Calculated properties

ordered AlP$_{0.25}$As$_{0.75}$ (Pmm2, orthorhombic) by DFT-PBEsol => a 3.985 Å, unit-cell parameter b 7.971 Å, lattice parameter c 5.622 Å, density ρ 3.382 g/cm3, avg. NN distance r$_{NN}$ 2.419 Å, minimum first-shell coordination distance d$_{min}$ of P 2.382 Å
Ta2SSe3 (Cm) by PET-OMAD-S (machine-learned potential) (remark: doubtful: it includes the strain energy of another functional's geometry) => E$_f$ -0.90 eV atom⁻¹
AlSb, uniaxial [110] strain of -1.6% by PBE+D3(BJ) => lowest optical phonon frequency at Γ (imaginary shown as negative) 318.3 1/cm
TiGeSi$_4$N$_8$ (Pm, monoclinic) by DFT-PBEsol => hole conductivity effective mass (directional harmonic mean) 1.061 m_e
Sn$_3$Ge$_4$Si$_5$ (P3m1, trigonal), (0001) biaxial strain, ε = -1.5% by DFT-PBEsol => a 4.014 Å, lattice parameter c 20.36 Å, density ρ 4.600 g/cm3, avg. NN distance r$_{NN}$ 2.449 Å, minimum first-shell coordination distance d$_{min}$ of Si 2.367 Å, d$_{max}$ from Si to its first coordination shell 2.517 Å
PtPdNi2Ge4 (Pm), -2.4% biaxial strain in the (001) plane by DFT-PBEsol => d$_{max}$ from Ge to its first coordination shell 2.825 Å, lattice strain perpendicular to the (001) planes 2.730 %
h-WO$_3$ (P6/mmm, hexagonal), at 1.5 gigapascals by DFT (LDA) => hole conductivity effective mass (directional harmonic mean) 1.847 m_e
IrPd$_2$NiSi$_4$ (Pm, monoclinic) by MACE-MPA-0 (machine-learned potential) => volume per atom 14.1 A^3/atom
Sr$_2$TiPbO$_6$ (P4/mmm, tetragonal), at 2.5 gigapascals by DFT-PBEsol => a 5.693 Å, lattice parameter c 4.062 Å, density ρ 6.638 g/cm3, avg. NN distance r$_{NN}$ 2.138 Å, minimum first-shell coordination distance d$_{min}$ of Pb 2.031 Å, d$_{max}$ from Pb to its first coordination shell 2.106 Å
CdHgZnSe$_3$ (P3m1, trigonal) by MACE-MPA-0 (machine-learned potential) => lowest optical phonon frequency at Γ (imaginary shown as negative) 24.00 1/cm
Pb$_3$Zr$_2$TiO$_9$ (Pm, monoclinic) by DFT-HSE06 => computed minimum direct energy gap 4.139 eV
CuAu-ordered Ga2AsSb (P-4m2), -0.5% uniaxial strain along [001] by DFT-PBE => volume per atom 26.8 A^3/atom
NaSn$_2$ (I4/mmm, tetragonal) by PBE+D3 (remark: doubtful) => ⟨v$_F$⟩ 8.316 10⁵ m/s
β-Ga$_2$O$_3$ (C2/m, monoclinic) by MACE-MPA-0 (machine-learned potential) => volume per atom 10.9 A^3/atom; vs experimental value: volume = 10.44 Å³/atom (273 K, diffraction)
SnPb$_3$Si (R3m, rhombohedral) by PET-MAD-S 1.6 (machine-learned potential) (remark: without LO-TO splitting) => highest optical phonon frequency at Γ 283 1/cm
C$_3$Si$_5$ (Pm, monoclinic) by PET-OMAD-S (machine-learned potential) => volume per atom 12.4 A^3/atom
RuCo$_2$NiSi$_8$ (Cmmm, orthorhombic), at 10 gigapascals by GFN1-xTB (tight binding) => volume per atom 13.8 A^3/atom
ZrSiTe (P4/nmm, tetragonal), -3% [110] uniaxial strain, lateral dimensions fixed by PBE+D3(BJ) => lowest optical phonon frequency at Γ (imaginary shown as negative) 89.20 1/cm
WNb$_2$ (P-3m1, trigonal), (0001) biaxial strain, ε = +0.5% by DFT-PBE => DOS near E$_F$ (about ±0.2 eV) 0.946 states/eV per atom, strain energy 0.570 meV per atom, average in-plane normal stress (+ tensile, − compressive) 0.676 GPa
YAg$_2$ (I4/mmm, tetragonal) by DFT-PBE => volume per atom 21.7 A^3/atom
ordered Zr$_{0.5}$Ti$_{0.5}$O$_2$ (Cmmm, orthorhombic), (100) biaxial strain, ε = +1.6% by DFT-PBE => volume per atom 12.2 A^3/atom
Sr2ZrNbO6 (P4/mmm) by SevenNet-0 (machine-learned potential) => elastic stiffness constant C$_{44}$ 53.46 GPa
Hf3Zr3Al6C10 (P3m1), at 10 GPa by DFT-PBE => volume per atom 11.6 A^3/atom
La$_2$Zr$_2$O$_7$ pyrochlore, uniaxial [001] strain of +1.5% by DFT-PBE (remark: doubtful) => hole conductivity effective mass (directional harmonic mean) 0.819 m_e